wurtzite boron phosphide (P6_3mc, no. 186), +0.75% (11-20) biaxial strain by HSE06 (remark: without LO-TO splitting) → highest-frequency Γ mode without LO–TO splitting 833 1/cm [experimental value: unstrained BP (zinc blende, F-43m): highest zone-centre phonon = 794 cm⁻¹ (300 K, Raman scattering)]
AgCu3Al2 (P3m1, no. 156) by r²SCAN-L → D(E) averaged from about 0.2 eV below to about 0.2 eV above E_F 0.308 states/eV per atom
Nb4CN2 (I-4m2, no. 119) by rev-vdW-DF2 → D(E) averaged from about 0.2 eV below to about 0.2 eV above E_F 0.492 states/eV per atom
HfRh4Zn2Si (P4/mmm, no. 123) by PET-MAD-S 1.6 (machine-learned potential) → E_form -0.81 eV atom⁻¹
Sc2SSe2 (Immm, no. 71), external pressure of 2 GPa by r²SCAN → mean atomic volume 22.5 Å³/atom
ZrSiP2 (Pm, no. 6) by HSE06 → D(E) averaged from about 0.2 eV below to about 0.2 eV above E_F 0.019 states/eV per atom
LaPt2Ag3 (P6/mmm) by r²SCAN → c-axis resistivity–mean free path product 10.99 10⁻¹⁶ Ω m²
ordered BeHg0.5Zn0.5Se2 (Cm, no. 8) by r²SCAN → lowest ω_opt(Γ) (< 0 if imaginary) 28.52 1/cm, mean electronic dielectric constant ε_∞ 6.848, static refractive index n(0) averaged over directions 2.617